First-principles data

Formula & Space group & Case & expt. & Functional & Remark & Result \\
\hline
P1 Rh1 Zr2 & Amm2, No. 38 & - & - & HSE06 hybrid DFT & without LO-TO splitting & ω$_{max}$(Γ) 337 1/cm \\
Fe1 Hg1 N1 Ni2 & P4/mmm, No. 123 & - & - & OFR2 & - & formation energy per atom -0.06 eV atom⁻¹ \\
Al2 Se1 Sn1 & I-42d, No. 122 & - & - & r2SCAN meta-GGA & - & V/N 26.9 A^3/atom \\
Co3 Ni2 Pd1 & P-6m2, No. 187 & (11-20) plane strained biaxially by -1.5% & - & r2SCAN meta-GGA & - & perpendicular strain ε$_{⊥}$ along the (11-20) normal 1.710 % \\
Ge1 O4 Sr2 & P2$_{1}$/m, No. 11 & at 2 GPa & - & r2SCANh & - & computed minimum direct energy gap 5.386 eV \\
Cd1 Hg3 Mg1 S5 & R3m, No. 160 & - & - & HSE06 hybrid DFT & - & lowest optical phonon frequency at Γ (imaginary shown as negative) 22.04 1/cm \\
La1 Pt2 Sc1 Zn1 & I-4m2, No. 119 & (001) plane strained biaxially by -1.5% & - & PET-OMAD-S (machine-learned potential) & - & lowest optical phonon frequency at Γ (imaginary shown as negative) 71.91 1/cm \\
As1 Br1 S1 & P-1, No. 2 & at 6 GPa & - & DD-r2SCANH & - & computed minimum direct energy gap 1.677 eV \\
F4 Fr2 H2 In1 K1 & I4/mmm, No. 139 & lattice parameters set to Fr$_{2}$KBiH$_{2}$F$_{4}$ values & - & HSE06 hybrid DFT & - & computed minimum direct energy gap 6.021 eV \\
As2 Cd2 P1 Sb1 Si2 & C2, No. 5 & - & - & HSE06 hybrid DFT & - & average nearest-neighbor distance around As (CN = 4) 2.525 Å; average nearest-neighbor distance around Sb (CN = 4) 2.675 Å \\
Se1 Sn3 Te2 & P-3m1, No. 164 & - & - & DFT-LDA & - & formation energy per atom -0.32 eV atom⁻¹ \\
berndtite (SnS$_{2}$) & P-3m1, No. 164 & (10-10) plane strained biaxially by +1.6% & unstrained SnS2 (P-3m1): highest zone-centre phonon 339 cm⁻¹ (single crystal, room-temperature far-infrared reflectivity) & HSE06+D3 & without LO-TO splitting & ω$_{max}$(Γ) 351 1/cm \\